Computed values

AgGeO₅Sb [No. 15] / GW (G0W0 from r²SCAN) / calculated E_gap 3.1 eV
Cu₂HgS₂Se₂Sn [No. 5] / GW (G0W0 from HSE06) / calculated E_gap 0.6 eV
Cu₂GaInTe₄ [No. 82] / GW (G0W0 from r²SCAN) / calculated E_gap 1.2 eV; vs lab value: Cu2GaInTe4 (alloy, I-42d): band gap 1.27 eV (film, optical absorption)
Cu₃OPSe₃ [No. 8] / GW (G0W0 from r²SCAN) / calculated E_gap 1.2 eV